Simulation summary

cubic Cd1 Se1 [Fm-3m, No. 225] / GGA-PBEsol / volume 22 Å³ per atom [experiment: Cd1 Se1 (P63mc): volume 28.05 Å³/atom (diffraction)]
orthorhombic Sb2 Se3 [Pnma, No. 62], two-dimensional crystal, 1 ML / rev-vdW-DF2 / calculated Eg^dir 0.880 eV [experiment: bulk Sb2 Se3 (orthorhombic, Pnma): smallest direct gap 1.17 eV (298 K)]